Q: What does r²SCAN+SOC give for BrClO5Pb3W (space group Cmcm)?
A: The computed direct gap Eg,dir is 2.791 eV.

Task: estimate the HSE06@PBE result for an isolated sheet of ordered Cd0.5Zn0.5Cl2 (in-plane strain: +1%, biaxial).
Answer: computed direct gap Eg,dir 5.350 eV

Task: estimate the WC result for Al6As6GaP (space group Imm2).
Answer: computed direct gap Eg,dir 1.366 eV

Q: What does r2SCAN meta-GGA give for ordered Hg0.4Mg0.6S0.8Se0.2 (space group R3m)?
A: The computed direct gap Eg,dir is 0.591 eV.

Task: estimate the DFT-LDA result for an isolated sheet of BrNZn2 (in-plane strain: +2%, biaxial).
Answer: computed direct gap Eg,dir 1.014 eV

Q: What does HSEsol give for ordered LaGa0.5Al0.5O3 (space group R-3)?
A: The computed direct gap Eg,dir is 5.972 eV.

As measured, HfO3Sr (Pnma) has a band gap of 6.1 eV (film, spectroscopic ellipsometry).
Q: What does DFT-LDA give for cubic HfO3Sr?
A: The computed direct gap Eg,dir is 3.887 eV.

Task: estimate the HSE06@PBE result for Cl9In5 (space group R-3c) (external pressure of 1.5 GPa).
Answer: computed direct gap Eg,dir 3.498 eV